We ran PBEsol on orthorhombic SnSiGe2 [Fmm2, #42] and found that its unit-cell parameter a is 4.127 angstrom, its unit-cell parameter b is 9.885 angstrom, its c lattice constant is 10.27 angstrom, its ρ is 4.628 g/cm³, its average nearest-neighbour interatomic distance is 2.459 angstrom and its shortest bond length from Si to its first coordination sphere is 2.424 angstrom. When tetragonal Sn3MgO4 [P4mm, #99] is calculated with rVV10, the unit-cell parameter a is 3.907 angstrom, the c lattice constant is 9.604 angstrom, the ρ is 5.034 g/cm³ and the average nearest-neighbour interatomic distance is 2.166 angstrom. We ran PBEsol on monoclinic FeCo2NiB4 [Pm, #6] and found that its unit-cell parameter a is 3.902 angstrom, its unit-cell parameter b is 3.048 angstrom, its c lattice constant is 5.105 angstrom, its ρ is 7.540 g/cm³, its average nearest-neighbour interatomic distance is 1.947 angstrom and its conventional unit cell angle β is 91.01 °. When trigonal CdSiCS [P3m1, #156] (-0.5% uniaxial strain along [0001]) is calculated with PBEsol, the unit-cell parameter a is 3.337 angstrom, the c lattice constant is 6.376 angstrom, the ρ is 4.986 g/cm³, the average nearest-neighbour interatomic distance is 2.079 angstrom, the shortest bond length from C to its first coordination sphere is 1.979 angstrom and the distance from carbon to the furthest atom in its first coordination sphere is 2.190 angstrom. When O3-type sodium chromium disulfide (-3% biaxial strain in the (0001) plane) is calculated with PBEsol, the unit-cell parameter a is 3.431 angstrom, the c lattice constant is 19.69 angstrom, the ρ is 3.452 g/cm³, the average nearest-neighbour interatomic distance is 2.479 angstrom, the shortest bond length from Cr to its first coordination sphere is 2.372 angstrom and the distance from chromium to the furthest atom in its first coordination sphere is 2.372 angstrom. Experimentally, unstrained NaCrS2 (caswellsilverite, R-3m) has a = 3.55, c = 19.5 Å and a density of 3.3 g/cm³ (calculated from cell, X-ray). When Fe5B2P [I4/mcm] (+1.5% biaxial strain in the (001) plane) is calculated with PBEsol, the unit-cell parameter a is 5.471 angstrom, the c lattice constant is 10.04 angstrom, the ρ is 7.331 g/cm³, the average nearest-neighbour interatomic distance is 2.091 angstrom, the shortest bond length from Fe to its first coordination sphere is 2.129 angstrom and the distance from iron to the furthest atom in its first coordination sphere is 2.621 angstrom. Experiment gives unstrained Fe5B2P (tetragonal Cr5B3 type, I4/mcm) a = 5.477, c = 10.349 Å (20 K, powder XRD). We ran PBE on matlockite-type SrFBr (-3% uniaxial strain along [110]) and found that its unit-cell parameter a is 4.177 angstrom, its ρ is 4.525 g/cm³, its average nearest-neighbour interatomic distance is 2.747 angstrom, its shortest bond length from F to its first coordination sphere is 2.523 angstrom and its distance from fluorine to the furthest atom in its first coordination sphere is 2.523 angstrom. Experiment gives unstrained SrFBr (PbFCl type, P4/nmm) a = 4.218, c = 7.337 Å. When hexagonal Sr4Ni3Au6Hg13 [P-6m2, #187] is calculated with PBE, the unit-cell parameter a is 12.93 angstrom and the c lattice constant is 4.336 angstrom. We ran PBE on rhombohedral HfZrTi2N4 [R3m, #160] (+3% biaxial strain in the (0001) plane) and found that its unit-cell parameter a is 3.222 angstrom, its c lattice constant is 29.87 angstrom, its ρ is 7.820 g/cm³, its average nearest-neighbour interatomic distance is 2.221 angstrom, its shortest bond length from Zr to its first coordination sphere is 2.273 angstrom and its distance from zirconium to the furthest atom in its first coordination sphere is 2.317 angstrom. When Na3CuV3O8 [P-1] is calculated with PBE+U, the unit-cell parameter a is 5.926 angstrom, the unit-cell parameter b is 6.045 angstrom and the c lattice constant is 6.418 angstrom. When trigonal MnNiSe2 [P-3m1, #164] (at 2.5 GPa) is calculated with PBEsol, the unit-cell parameter a is 3.597 angstrom, the c lattice constant is 5.479 angstrom, the ρ is 7.346 g/cm³, the average nearest-neighbour interatomic distance is 2.469 angstrom and the Mn-site bond length averaged over the 8 nearest neighbours is 2.581 angstrom. When LiGaSe2 [R3m] is calculated with PBEsol, the unit-cell parameter a is 3.998 angstrom, the c lattice constant is 20.05 angstrom, the ρ is 4.211 g/cm³ and the average nearest-neighbour interatomic distance is 2.384 angstrom. Measurements on LiGaSe2 (Pna21) find a density of 4.24 g/cm³ (single crystal, calculated from X-ray cell).